First-principles data

According to HISS, Cu2ZnSnSe4 (I-42m, No. 121) ((110) in-plane biaxial strain of +2%, no out-of-plane cell relaxation) has a calculated VBM–CBM gap of 1.09 eV. In experiments on unstrained Cu2ZnSnSe4 (I-4), the band gap is 1.05 eV (single crystal, electrolyte electroreflectance). At the HSE06 level, Ta2O5 (Cmmm, No. 65) (+1.6% isotropic strain within the (010) plane) shows a calculated VBM–CBM gap of 3.49 eV. When unstrained Ta2O5 (phase not stated) is measured, the band gap is 4.0 eV (approximate). According to evGW0@PBEsol, RbBr2 (I4/mmm) has a calculated VBM–CBM gap of 4.95 eV. At the M08-SO level, CdGa4P4Se (R3m) shows a calculated VBM–CBM gap of 3.96 eV. At the HSE06 level, La4CoIr3Ge4 (I-42m, No. 121) shows a calculated VBM–CBM gap of 0.00 eV. According to HSE06, HfV2C (Cmmm, No. 65) has a calculated VBM–CBM gap of 0.00 eV. At the HSE03 level, In4NAs3 (Pmm2, No. 25) shows a calculated VBM–CBM gap of 0.00 eV. According to vdW-DF2, Ba3HfZrTiO9 (P3m1, No. 156) (+2% isotropic strain within the (0001) plane) has a calculated VBM–CBM gap of 2.25 eV. According to r²SCAN, YAlSi (P4/nmm, No. 129) has a calculated VBM–CBM gap of 0.00 eV. According to HSE06, Rb2AsAgCl6 (Fm-3m) has a calculated VBM–CBM gap of 2.16 eV. At the r2SCANh level, B1 AlN (at a pressure of 5 GPa) shows a calculated VBM–CBM gap of 6.44 eV. Experimentally, AlN (phase not stated) at ambient pressure has a band gap of 6.2 eV (extrapolated to 0 K, Varshni fit). At the HSEsol level, Y3FeSb (Pm-3m) shows a calculated VBM–CBM gap of 0.00 eV. According to HSE06, NiMgS2 (P-4m2, No. 115) (remark: doubtful) has a calculated VBM–CBM gap of 0.51 eV. At the HSE06 level, AgCu3In2 (P3m1, No. 156) shows a calculated VBM–CBM gap of 0.00 eV. At the DD-RSH-CAM level, Sr2AlNbO6 (I4/m) shows a calculated VBM–CBM gap of 5.71 eV. According to rev-vdW-DF2, tungstenite (WS2) (P63/mmc, No. 194) has a calculated VBM–CBM gap of 0.95 eV. As measured, it has a band gap of 1.4 eV (indirect, bulk). According to r2SCANh, ordered Rb0.5Na0.5TaO3 (Fm-3m, No. 225) (at the lattice parameters of KNaTa2O6) has a calculated VBM–CBM gap of 3.45 eV. At the SCAN level, BaSiN2 (I-42d, No. 122) (+0.8% isotropic strain within the (110) plane) shows a calculated VBM–CBM gap of 2.57 eV. In experiments on unstrained BaSiN2 (Cmce), the band gap is 4.1 eV (powder, diffuse reflectance). According to optB88-vdW, Cs3RbAu2P2 (Pm) (+1.5% biaxial strain in the (001) plane) has a calculated VBM–CBM gap of 0.87 eV. According to PBEsol, rocksaline MgMoN2 (uniaxial strain ε = -2% along [0001]) has a calculated VBM–CBM gap of 0.54 eV. At the HSE06+D3(BJ) level, As2Se3 (C2/m, No. 12) (ε = +3% along [100], all other strain components zero) shows a calculated VBM–CBM gap of 1.08 eV. As measured, unstrained As2Se3 (amorphous) has an optical gap of 1.8 eV (bulk glass). At the r²SCAN level, ordered Hf0.5Zr0.5O2 (P-4m2, No. 115) (+3% [001]/[110] shear strain) shows a calculated VBM–CBM gap of 4.84 eV. According to r²SCAN, Au5Ag (P-62m) has a calculated VBM–CBM gap of 0.00 eV. At the LDA+SOC level, GeP2 (Pa-3, No. 205) (at a pressure of 16 GPa) shows a calculated VBM–CBM gap of 0.00 eV.